DFT results

When Sc2SSe2 (Immm) (external pressure of 2 GPa) is calculated with hybrid DFT (HSE06), the calculated E_g^dir is 1.829 eV.

We ran DFT-PBEsol on InGa3P2Sb2 (P-4m2) and found that its stiffness matrix element C44 is 43.45 GPa, its Hill-averaged Poisson ratio is 0.264, its H_V (empirical estimate) is 5.168 GPa, its polycrystalline longitudinal sound velocity is 4.559 km/s, its transverse acoustic velocity v_T in polycrystalline form is 2.583 km/s and its Debye temperature from elastic constants is 290.7 K.

Experimentally, LiNbO2 (P63/mmc) has a volume of 9.66 Å³/atom (diffraction). We ran PET-MAD-S 1.6 (machine-learned potential) on LiNbO2 (P63/mmc) and found that its average volume per atom is 9.6 Å³/atom.

We ran WC on PdNiSn4 (P4/mmm) and found that its ΔE_f is -0.33 eV/atom.

We ran DFT-PBEsol on BSi2As (I-42d) (-0.5% biaxial strain parallel to (100)) and found that its lowest ω_opt(Γ) (< 0 if imaginary) is 143.0 1/cm.

We ran hybrid DFT (HSE06) on In3Ga5Sb8 (P3m1) and found that its calculated E_g^dir is 0.183 eV.

As measured, unstrained GaN (P63mc) has a band gap of 3.39 eV (300 K). We ran hybrid DFT (HSE06) on GaN (uniaxial strain ε = +1.2% along [1-100]) and found that its calculated VBM–CBM gap is 3.12 eV.

We ran HSE06+D3(BJ) on BiSb3STe5 (Pm) and found that its calculated VBM–CBM gap is 0.22 eV.

We ran DFT (r2SCAN) on LiSeAsS (Pm) and found that its K_0 is 32 GPa.

When NiAuSn (I4/mmm) (under uniaxial strain of +1.5% in the [100] direction, other dimensions fixed) is calculated with rev-vdW-DF2, the DOS within ~0.2 eV of E_F is 0.680 states/eV per atom.

When LiCd2GaS4 (I-42m) is calculated with DFT-PBEsol, the K_0 is 52 GPa.

We ran MACE-MPA-0 (machine-learned potential) on YScCu (P4/nmm) and found that its lowest ω_opt(Γ) (< 0 if imaginary) is 89.43 1/cm.

We ran hybrid DFT (HSE06) on PbTiO3 (P21/m) and found that its calculated VBM–CBM gap is 4.06 eV.

When In2Al3P5 (Imm2) is calculated with GFN1-xTB (tight binding), the lowest ω_opt(Γ) (< 0 if imaginary) is 51.78 1/cm.

We ran DFT-PBEsol on Ag2Ga2STe3 (C2) (external pressure of 4.5 GPa) and found that its lowest ω_opt(Γ) (< 0 if imaginary) is 27.14 1/cm.

When RbKNa2S2 (P4mm) is calculated with DFT-PBEsol, the static k value is 9.1.